Simulation summary

tetragonal PbGe4 (I-4m2, no. 119)
functional: DFT-PBEsol
calculated band gap: 0.00 eV

cubic zirconium nitride fluoride (F-43m, no. 216)
functional: PET-MAD-S 1.6 (machine-learned potential)
ΔH_f: -2.62 eV/atom

rhombohedral ordered In1.5Ga0.5O3 (R3, no. 146)
functional: PBE0@PBE
calculated band gap: 3.33 eV

triclinic SbAsP2 (P1, no. 1)
functional: DFT (LDA)
remark: without LO-TO splitting
highest phonon wavenumber at q = 0 (without LO–TO splitting): 331 cm-1

ZrTi2N3 (P2/m), +2.4% uniaxial strain along [010]
functional: DFT-PBEsol
a-axis length: 5.289 Å
unit cell dimension b: 3.144 Å
lattice parameter c: 7.460 Å
density: 6.130 g cm⁻³
mean nearest-neighbor separation: 2.139 Å
shortest Ti–X distance (X in the first shell): 2.096 Å

Cd6S5Se (C2/m)
functional: DFT-PBE
cell volume per atom: 21.1 Å³/atom

aluminum nitride
functional: PBE+D3(BJ)
cell volume per atom: 10.4 Å³/atom
experimental value: volume 10.43 Å³/atom (diffraction)

cubic copper monotelluride (F-43m, no. 216)
functional: PET-MAD-S 1.6 (machine-learned potential)
cell volume per atom: 24.9 Å³/atom
experimental value: CuTe (Pmmn): volume 21.37 Å³/atom (diffraction)

SnVS4, 2D slab, in-plane ε_xx = ε_yy = +1.5%
functional: DFT-PBEsol
density of states within about 0.2 eV of the Fermi energy: 0.405 states/eV per atom
spin polarisation near the Fermi level: 56.46 %
maximum local spin moment: 0.700 μB
energy relative to the unstrained structure: 3.970 meV atom⁻¹
mean in-plane 2D stress (positive = tensile): 1.278 N/m

GaS, sheet, -0.8% uniaxial strain in its plane, at right angles to a shortest lattice vector
functional: HSE06@PBE
IP: 6.79 eV

D03 GaFe3, using the Fe3Si cell parameters
functional: DFT-PBEsol
density of states within about 0.2 eV of the Fermi energy: 0.810 states/eV per atom
avg. Fermi velocity v_F: 2.500 10⁵ m/s
spin polarisation near the Fermi level: -24.00 %
maximum local spin moment: 2.315 μB
experimental value: unstrained GaFe3 (Fm-3m): ordered moment 1.5 μB (for Fe, 298 K, site A)

NiBrI (R3m), -1.5% biaxial strain in the (0001) plane
functional: DFT-PBE
maximum local spin moment: 1.246 μB

CdCoO3 (P4/mmm), at 8 GPa
functional: PET-OMat-S (machine-learned potential)
cell volume per atom: 10.3 Å³/atom

monoclinic MgLi4 (C2/m, no. 12), under biaxial strain of -3% in the (001) plane
functional: rev-vdW-DF2
density of states within about 0.2 eV of the Fermi energy: 0.466 states/eV per atom
energy relative to the unstrained structure: 4.692 meV atom⁻¹
direction-averaged in-plane stress σ_ip (positive for tension): -0.988 GPa

GeSc2SeTe3 (R3m)
functional: DFT-r2SCAN
remark: doubtful: it includes the strain energy of another functional's geometry
ΔH_f: -1.10 eV/atom

orthorhombic Ni5CoAuMn (Pmmm, no. 47)
functional: DFT-PBEsol
ΔH_f: 0.03 eV/atom

TiOCl, sheet, on the lattice of VOCl
functional: DFT-PBEsol
E_vac − E_F: 5.19 eV

orthorhombic lanthanum scandate (Pnma, no. 62), +2.4% biaxial strain in (001), no Poisson relaxation
functional: DFT-PBE
energy relative to the unstrained structure: 15.12 meV atom⁻¹
direction-averaged in-plane stress σ_ip (positive for tension): 7.278 GPa

orthorhombic InSrGe (Pnma, no. 62), [100] axis strained uniaxially by +1%
functional: MACE-MPA-0 (machine-learned potential)
cell volume per atom: 28.0 Å³/atom

rhombohedral VMnO3 (R-3, no. 148), under 3 GPa
functional: DFT-r2SCAN
maximum local spin moment: 4.281 μB

monoclinic NiPd (C2/m, no. 12)
functional: DFT-PBEsol
a-axis length: 8.757 Å
unit cell dimension b: 2.665 Å
lattice parameter c: 8.889 Å
density: 10.85 g cm⁻³
mean nearest-neighbor separation: 2.516 Å
angle β between the conventional lattice vectors a and c: 103.0 degrees

L12 PtFe3 (Pm-3m, no. 221)
functional: DFT-PBEsol
density of states within about 0.2 eV of the Fermi energy: 1.123 states/eV per atom
avg. Fermi velocity v_F: 2.907 10⁵ m/s
spin polarisation near the Fermi level: -58.55 %
maximum local spin moment: 2.736 μB
experimental value: ordered moment 2.7 μB (for Fe)

orthorhombic osmium diboride, under 4 GPa
functional: WC
density of states within about 0.2 eV of the Fermi energy: 0.208 states/eV per atom

orthorhombic Sr6SiGeO2 (Pmma, no. 51), under biaxial strain of +2.4% in the (001) plane
functional: HSE03
calculated band gap: 0.55 eV

tetragonal Mo3Ta3N4 (P4mm, no. 99), +1% uniaxial deformation along [110], cell otherwise fixed
functional: DFT-r2SCAN
calculated band gap: 0.00 eV

triclinic potassium tetrasilicate (P-1, no. 2), [100] axis strained uniaxially by -2.4%
functional: DFT-HSE06
calculated band gap: 6.28 eV

monoclinic SnSi2Ge3 (Cc, no. 9), under biaxial strain of +1.5% in the (001) plane
functional: DFT-PBE
cell volume per atom: 24.8 Å³/atom

hexagonal SrFI (P63/mmc, no. 194)
functional: DFT-PBE
CBM effective mass: 0.40 m₀

tetragonal Cu5FBr4 (I4/mmm, no. 139)
functional: GFN1-xTB (tight binding)
softest optical mode frequency at q = 0 (negative if unstable): -31.24 cm-1

TaSbO5 (Cmcm)
functional: DFT-PBEsol
ΔH_f: -1.88 eV/atom

tetragonal CoCdO2 (P-4m2, no. 115), [110] axis strained uniaxially by +0.5%
functional: DFT-PBEsol
average transverse strain: -0.233 %

ordered W0.5Mo0.5S2, 2D slab
functional: DFT-PBEsol
remark: without LO-TO splitting
highest phonon wavenumber at q = 0 (without LO–TO splitting): 460 cm-1